1. FeAl (Pm-3m), (110) surface, 6.1 Å film: PBE+rVV10L magnetic moment 0.8 μB per atom
2. Bi3SbS3Te3 (Cm): r2SCAN+D3(BJ) (remark: doubtful: it includes the strain energy of another functional's geometry) formation energy -0.3 eV per atom
3. Sn2Ag3Li3 (Pmmm): PW91 density of states within about 0.4 eV of the Fermi level 0.319 states/eV per atom
4. Sn2PbO3 (P4/nmm), indium-on-tin substitution (In(Sn)) (site 2 of 2), 1/8 substitution: SevenNet-l3i5 (machine-learned potential) (remark: doubtful: it includes the strain energy of another functional's geometry) substitution energy 0.1 eV
5. In (indium metal) (P63/mmc), (0001) surface, 19.4 Å thick film: PBE surface energy 0.3 J/m²; vs measured: In (phase not stated): mean surface energy = 0.674 J/m² (high temperature, printed temperature unit doubtful)
6. AuCu3-type lanthanum tristannide: rev-vdW-DF2 (remark: doubtful) density of states within about 0.4 eV of the Fermi level 0.524 states/eV per atom
7. Al4GaAs5 (I-4), (100) surface, 18.0 Å thick film: r2SCAN electron affinity 4.3 eV
8. A-type lutetium sesquioxide (P-3m1), (10-11) surface, 8.1 Å thick film: HSEsol computed band gap 4.8 eV; vs measured: bulk Lu2O3 (Ia-3): band gap = 5.5 eV (optical edge)